Simulation summary

Task: estimate the GGA-PBEsol result for BiVO8Se2 (P21/c).
Answer: formation energy per atom -1.40 eV atom⁻¹

Q: What does MS2 give for 1T-ZrS2 (P-3m1)?
A: The formation energy per atom is -1.69 eV atom⁻¹.
In the lab, it shows a formation enthalpy of -573 kJ/mol (powder, assessed value from the OECD NEA thermochemical review).

Task: estimate the vdW-DF-cx result for CoGa2O4 (Imma).
Answer: formation energy per atom -1.59 eV atom⁻¹

Task: estimate the RPBE result for Zn2MoO7Te (P21) (remark: it relaxed far from the starting structure).
Answer: formation energy per atom -1.46 eV atom⁻¹

Q: What does r2SCAN+U give for GdMnO3 (Pnma)?
A: The formation energy per atom is -2.98 eV atom⁻¹.

Task: estimate the vdW-DF-cx result for half-Heusler BiPdEr.
Answer: formation energy per atom -0.94 eV atom⁻¹

Q: What does optB88-vdW give for Mo2Hf (Fd-3m)?
A: The formation energy per atom is -0.16 eV atom⁻¹.
As measured, it has a formation enthalpy of -19.2 kJ/mol (powder, high-temperature direct synthesis calorimetry).

Q: What does LDA give for Re2P (Pnma)?
A: The formation energy per atom is -0.37 eV atom⁻¹.

Q: What does revPBE+D3 give for trirutile cobalt tantalate (remark: D3 may have made this false)?
A: The formation energy per atom is -2.27 eV atom⁻¹.

Task: estimate the BLYP result for TiFe (Pm-3m).
Answer: formation energy per atom -0.44 eV atom⁻¹
As measured, it has a formation enthalpy of -45 kJ/mol (298 K, solution calorimetry in liquid Al).

Task: estimate the r2SCAN+D3 result for EuGa2Se4 (Fddd).
Answer: formation energy per atom -1.22 eV atom⁻¹

Q: What does B3LYP give for chalcopyrite copper gallium telluride?
A: The formation energy per atom is -0.45 eV atom⁻¹.
Measurements on it find a formation enthalpy of -168.2 kJ/mol.